{"compound": "orthorhombic IrNiSi2", "space_group": "Pmc21", "system": "(010) facet, 17.9 Å thick layer", "method": "DFT (LDA)", "work function [eV]": 4.69}
{"compound": "WMoSi4", "space_group": "C2/m", "system": "(100) surface, 3.9 Å film", "method": "DFT-PBEsol", "work function [eV]": 4.59}
{"compound": "Pd7Ga3", "space_group": "C2/m", "system": "(010) surface, 4.1 Å film", "method": "vdW-DF", "work function [eV]": 4.65}
{"compound": "orthorhombic PdNiGeSi", "space_group": "Pmn21", "system": "(010) facet, 17.1 Å thick layer", "method": "PBE+D2", "work function [eV]": 4.70}
{"compound": "trigonal Ge2P2Te", "space_group": "P-3m1", "system": "two-dimensional structure, 2-layer stack", "method": "rSCAN", "work function [eV]": 5.28}
{"compound": "hexagonal TaSi2", "system": "(0001) facet, 13.2 Å thick layer", "method": "DFT-PBE", "work function [eV]": 4.21, "experiment": "TaSi2 (P6222): work function = 4.71 eV (298 K)"}
{"compound": "monoclinic MoAs2", "space_group": "C2/m", "system": "(100) facet, 4.0 Å thick layer", "method": "DFT-r2SCAN", "work function [eV]": 4.53}
{"compound": "monoclinic NiCuAl", "space_group": "Cm", "system": "(010) facet, 4.1 Å thick layer", "method": "DFT-PBE", "work function [eV]": 4.35}
{"compound": "Pb", "system": "(0001) thin film, thickness ≈ 12 Å", "method": "DFT-PBE", "work function [eV]": 3.69}
{"compound": "hexagonal Pd6GeSi2", "space_group": "P-62m", "system": "(10-10) facet, 22.7 Å thick layer", "method": "DFT-PBEsol", "work function [eV]": 4.81}
{"compound": "monoclinic Ni3In2Sb2", "space_group": "Cm", "system": "(010) facet, 10.2 Å thick layer", "method": "DFT (LDA)", "work function [eV]": 4.67}
{"compound": "NaTl-type LiZn", "system": "(111) facet, 17.8 Å thick layer", "method": "PBE+D3(BJ)", "work function [eV]": 2.80}
{"compound": "TlBiSe2", "space_group": "R-3m", "system": "(11-20) surface, 6.5 Å film", "method": "DFT-PBEsol", "work function [eV]": 4.39, "experiment": "TlBiSe2 (R-3m): work function = 4.7 eV ((001) face, 300 K, He I photoemission with sample bias)"}
{"compound": "tetragonal Zr3Si2", "space_group": "P4/mbm", "system": "(100) facet, 3.6 Å thick layer", "method": "DFT (LDA)", "work function [eV]": 3.87}
{"compound": "IrRhAs2I2", "system": "two-dimensional structure", "method": "DFT-PBE", "work function [eV]": 4.59}
{"compound": "V3CrO4Cl4", "system": "two-dimensional structure", "method": "DFT-PBE", "work function [eV]": 5.40}